Calculated properties

Q: What does HSE06 give for Al₃GaN₂Sb₂ (P3m1)?
A: The average DOS within approximately ±0.2 eV of the Fermi level is 0.183 states/eV per atom.

Q: What does r2SCAN give for Sn₂MoHfS₈ (C2/m) (under biaxial strain of +0.75% in the (010) plane)?
A: The lowest optical-branch frequency at the BZ center (negative for an imaginary mode) is -91.78 cm-1.

Task: estimate the PBEsol result for alpha-tin monosulfide (Pnma) (at 4.5 gigapascals).
Answer: bulk modulus K 66 GPa
When SnS (Pnma) is measured, the bulk modulus is 36.6 GPa (synchrotron powder XRD under pressure).

Task: estimate the optB88-vdW result for Pb₃SnC₂Ge₂ (Pmm2) (remark: doubtful: it includes the strain energy of another functional's geometry).
Answer: enthalpy of formation 0.91 eV per atom

Q: What does r2SCAN0 give for ZnSn₃O₄ (Amm2)?
A: The calculated bandgap is 2.24 eV.

Task: estimate the MS-B86bl result for CuMo₄Nb₃ (I4/mmm).
Answer: average DOS within approximately ±0.2 eV of the Fermi level 0.904 states/eV per atom

Task: estimate the vdW-DF2 result for Ag2O3 (Fdd2) (+3% uniaxial strain along [001], other dimensions held).
Answer: total energy per atom referenced to zero strain 2.484 meV per atom and uniaxial stress (+ tensile, − compressive) 1.788 GPa

Task: estimate the revTPSS result for Cu₃AsSe₃S (R3m) (at 2 gigapascals).
Answer: average DOS within approximately ±0.2 eV of the Fermi level 0.352 states/eV per atom

Task: estimate the HSE06 result for gallium germanium telluride (C2/m) (uniaxial strain ∥ [100]: +2.25%, transverse dimensions constant).
Answer: calculated smallest direct gap 0.627 eV

Q: What does PET-OMat-S (machine-learned potential) give for strontium orthogermanate (Fddd)?
A: The cell volume per atom is 16.6 Å3/atom.

Q: What does PBEsol give for HgZnLaMg₂ (Cmcm)?
A: The average DOS within approximately ±0.4 eV of the Fermi level is 0.749 states/eV per atom and the maximum zone-centre phonon frequency ω_max of the modelled cell is 265.7 cm-1.

Q: What does r2SCAN give for SnAg₂MgTe₄ (I4̄)?
A: The cell parameter a is 6.494 Å, the cell length c is 12.76 Å, the density ρ is 5.364 g cm⁻³ and the avg. NN distance rNN is 2.790 Å.

Q: What does r2SCAN give for GaIn₂Cd₃P₃Se₃ (Cm) (under biaxial strain of +1.6% in the (010) plane)?
A: The lowest optical-branch frequency at the BZ center (negative for an imaginary mode) is 47.31 cm-1.

Q: What does PBEsol give for Mo6PtRh (Pm-3)?
A: The density ρ is 12.00 g cm⁻³, the avg. NN distance rNN is 2.529 Å, the cell parameter a is 4.945 Å and the mean distance d_avg of the 12 nearest atoms from the Rh site is 2.759 Å.

Q: What does r2SCAN give for Ga₂In₅Sb₅As₂ (R3m) (at 3 gigapascals) (remark: without LO-TO splitting)?
A: The ω_max(Γ) is 232 cm-1.

Q: What does r2SCAN give for AuNi7 (Fm-3m) (remark: without LO-TO splitting)?
A: The ω_max(Γ) is 295 cm-1.

Q: What does r2SCAN give for B3N2Sb (P3m1) (remark: without LO-TO splitting)?
A: The ω_max(Γ) is 1056 cm-1.

Task: estimate the HISS result for cassiterite (tin dioxide) (remark: without LO-TO splitting).
Answer: ω_max(Γ) 815 cm-1
In experiments on it, the highest zone-centre phonon is 776 cm⁻¹ (rutile, B2g Raman).

Task: estimate the SevenNet-l3i5 (machine-learned potential) result for Pt₃CaB (P4mm).
Answer: cell volume per atom 16.1 Å3/atom

Q: What does r2SCAN+SOC give for MoSc₃ (Immm)?
A: The enthalpy of formation is 0.17 eV per atom.

Task: estimate the PBEsol+D3 result for Li₃NaH₄Se₄ (C2).
Answer: orientationally averaged effective hole mass (harmonic average) 0.893 m_e

Task: estimate the r2SCAN result for Ce2Fe3CoP4 (C222) (remark: doubtful: the cell and its end members may not have kept one structure).
Answer: ΔE_mix vs. I4/mmm CeFe₂P₂ and I4/mmm CeCo₂P₂ 8.872 meV per atom

Task: estimate the optB86b-vdW result for ZnIrSr₂ (R3m).
Answer: cell volume per atom 31.6 Å3/atom

Task: estimate the r2SCAN result for Zn₂CdSe₃ (P3m1) (at 4.5 gigapascals).
Answer: cell volume per atom 23.1 Å3/atom

Q: What does PBEsol give for rock-salt magnesium oxide (shear strain of +4.5% between the [001] and [110] directions)?
A: The lowest optical-branch frequency at the BZ center (negative for an imaginary mode) is 384.5 cm-1.

Q: What does MS-PBEl give for dicobalt nitride (Pnnm)?
A: The cell volume per atom is 8.9 Å3/atom.
Experimentally, it has a volume of 9.52 Å³/atom (diffraction).

Q: What does HSE06 give for Ti2NiPt (P4mm)?
A: The lowest optical-branch frequency at the BZ center (negative for an imaginary mode) is 110.2 cm-1.

Q: What does r2SCAN give for HgCu₂O₄ (I4₁/amd) (in the unit cell of Cu₂ZnO₄)?
A: The avg. NN distance rNN is 1.876 Å and the mean distance d_avg of the 4 nearest atoms from the Hg site is 2.158 Å.

Task: estimate the r2SCAN result for YCdRbF₆ (P312) (remark: doubtful).
Answer: orientationally averaged effective hole mass (harmonic average) 8.476 m_e

Q: What does MACE-MPA-0 (machine-learned potential) give for CuNa₄CsO₂Se (P4/mmm)?
A: The lowest optical-branch frequency at the BZ center (negative for an imaginary mode) is 34.29 cm-1.

Q: What does PBEsol give for SrRbH₂F (P4/mmm) (remark: without LO-TO splitting)?
A: The ω_max(Γ) is 1100 cm-1.

Q: What does PBEsol give for SrClBr (R3̄m) (under biaxial strain of +1% in the (112̄0) plane)?
A: The lowest optical-branch frequency at the BZ center (negative for an imaginary mode) is 58.64 cm-1, the mean high-frequency relative permittivity is 3.206 and the long-wavelength index of refraction (isotropic average) is 1.790.